Calculated properties

When cubic perovskite AgF3Ni in Pm-3m, No. 221 is calculated with r2SCAN+U, the calculated minimum direct band gap is 2.70 eV.
We ran r2SCAN on monoclinic CaNa2O5Ti2 in C2/m, No. 12 and found that its volume is 11.3 A^3/atom.
We ran HSE06 on monoclinic BCsSe3 in Cc, No. 9 and found that its calculated minimum direct band gap is 2.76 eV.
When orthorhombic O3SbTl in Pbcm, No. 57 is calculated with r2SCAN+rVV10, the volume is 16.8 A^3/atom. As measured, O3SbTl (P6322) has a volume of 17.40 Å³/atom (diffraction).
When monoclinic GeO5RuSr in C2/c, No. 15 is calculated with r2SCAN, the volumetric mass density is 5.52 g/cm3, the decomposition energy (negative if stable) is 18 meV/atom and the E_coh is 5.28 eV per atom.
When Cd(OH)2 in Pmn21 is calculated with r2SCAN, the volume is 9.8 A^3/atom. In experiments on Cd(OH)2 (Cm), the volume is 9.85 Å³/atom (diffraction).
We ran r2SCAN on orthorhombic B5Ir2RhW2 in Imm2, No. 44 and found that its volume is 10.6 A^3/atom.
We ran PBE on cubic CaNaP in F-43m, No. 216 and found that its volume is 26.0 A^3/atom.
We ran HSE06 on anti-bixbyite N2Zn3 and found that its calculated minimum direct band gap is 0.90 eV, its volumetric mass density is 6.44 g/cm3 and its decomposition energy (negative if stable) is 66 meV/atom. When it is measured, the density is 6.22 g/cm³ (cubic, 298 K). When N2Zn3 (Ia-3) is measured, the optical gap is 1.25 eV (film, optical transmission).
When monoclinic In2SSe2 in Cm, No. 8 is calculated with DD-RSH-CAM with spin-orbit coupling, the calculated DD-RSH-CAM minimum direct gap minus fundamental gap is 0.13 eV.
We ran r2SCAN on monoclinic Be8Si4Te3Zr9 in Cm, No. 8 and found that its calculated bandgap energy is 0.00 eV.
We ran HSE06 on trigonal AsLu2Se2Tl in P-3m1, No. 164 and found that its calculated minimum direct band gap is 2.19 eV.
When rocksalt NTi is calculated with PBEsol, harmonic, the minimum PBEsol ω_opt at Γ (< 0 if imaginary) is 535 1/cm, the ω_max(Γ) (PBEsol, no NAC) is 535 1/cm, the PBEsol frequency of the softest cell-doubling mode (negative values denote imaginary modes) is 198 1/cm, the most negative imaginary-mode wavenumber calculated with the PBEsol functional (0 if none) is 0 1/cm, the maximum lattice vibrational frequency at the PBEsol level is 606 1/cm and the PBEsol mean phonon frequency ⟨ω⟩ is 400 1/cm.
We ran r2SCAN+U on triclinic LiMo2O4 in P-1, No. 2 and found that its site magnetic moment (max.) is 1.70 μ_B, its magnetization is 0.00 T and its energy of the lowest non-ferromagnetic order relative to the ferromagnetic state is -117 meV per magnetic atom.
When orthorhombic BeCN2 in Cmc2_1, No. 36 is calculated with r2SCAN, the volume is 7.5 A^3/atom.
We ran r2SCAN on tetragonal GaInPd in P4/nmm, No. 129 and found that its volume is 19.5 A^3/atom.